DFT results

Compound, Symmetry, Theory, Result, measured
HgPb₂O₂F₂, "C2/m, no. 12", "r2SCAN, of the electrons alone, at long wavelengths", birefringence 0.171; refractive index 2.050, -
cotunnite-type barium hydride, -, r2SCAN+rVV10, density 4.25 g/cm³; energy above competing phases -239 meV/atom; cohesive energy 2.96 eV/atom, density 4.21 g/cm³ (298 K)
NaAlSiS4, I-4, r2SCAN, "electronic permittivity 3.94; lowest optical vibration at Γ 89 cm⁻¹; highest vibration at Γ, with the longitudinal shift 579 cm⁻¹; mean frequency of the polar vibrations 171 cm⁻¹", -
NbTi₂ScB₄, "Pmm2, no. 25", r2SCAN, density 5.01 g/cm³; energy above competing phases 85 meV/atom; cohesive energy 6.35 eV/atom; states at Fermi level 0.35 per eV per atom, -
AgTlSe, "Pnma, no. 62", "a calculation of effective masses (r2SCAN on HSE06's structure, without spin-orbit coupling)", "hole mass in the lightest direction 0.58 mₑ; hole mass in the heaviest direction 0.78 mₑ; holes' distance to the next band at their edge 0.34 eV; electrons' least distance to the next band, among the states near their edge 0.26 eV; holes' least distance to the next band, among the states near their edge 0.03 eV; mean mass of the heavier carrier in r2SCAN 0.64 mₑ", -
SbN₂F₇, "Cm, no. 8", r2SCAN+D4, energy of formation -1.51 eV per atom, -
In₄Ba, "I4/mmm, no. 139", r2SCAN, share of sunlight that a flat surface absorbs 37 %; plasmonic quality −ε1/ε2 at 633 nm 0.03; reflectance at 633 nm 59 %; transmittance of daylight through a film 10 nm thick 16 %; contrast of the reflectance between polarisations at 633 nm 2 points, -
Ca (calcium), "P6₃/mmc, no. 194", r2SCAN+rVV10, volume 42.7 Å³ per atom, Ca (Fm-3m): volume 43.34 Å³/atom (diffraction)